We ran evGW0 on MgSnP2 in Pna21 and found that its calculated energy gap is 2.51 eV.
When the L12 Fe3Pt (100) surface is calculated with r2SCAN, the surface energy per unit area is 2.33 J/m².
We ran r2SCAN+rVV10 on CsHf2PTe2 in P-3m1 and found that its bulk modulus K is 61 GPa.
We ran r2SCAN+rVV10 on Cs2Cd3S4 in Ibam and found that its G-modulus is 14 GPa and its Young's modulus is 35 GPa.
We ran HSE06 on InGa3Sb4 in Pmn21 and found that its calculated energy gap is 0.66 eV. When Ga0.75In0.25Sb (alloy, F-43m) is measured, the band gap is 0.5 eV (polycrystal, 300 K, electrical and optical).
When V2Re in I4/mmm is calculated with LDA, the bulk modulus K is 283 GPa.
We ran r2SCAN+rVV10 on the (102) surface of ThSi in Pnma and found that its surface energy per unit area is 1.48 J/m².
When the (10-12) surface of Zr5Sb3O in P63/mcm is calculated with r2SCAN, the vacuum work function is 3.63 eV.
We ran r2SCAN on Nb3C2As in P63/mmc and found that its bulk modulus K is 223 GPa.
When LaZnAsTe in P3m1 is calculated with DD-RSH-CAM with spin-orbit coupling, the calculated DD-RSH-CAM minimum direct gap minus fundamental gap is 0.24 eV.
When lanthanum tantalate (LaTaO4) in C2/c is calculated with r2SCAN, the ion-clamped dielectric constant (r²SCAN) is 4.31. In the lab, LaTaO4 (monoclinic P21/c) shows an electronic permittivity of 4.63 (ceramic, 300 K, infrared reflectivity fit).
We ran r2SCAN on RbB5C7N4 in P3m1 and found that its enthalpy of formation is -0.68 eV atom⁻¹.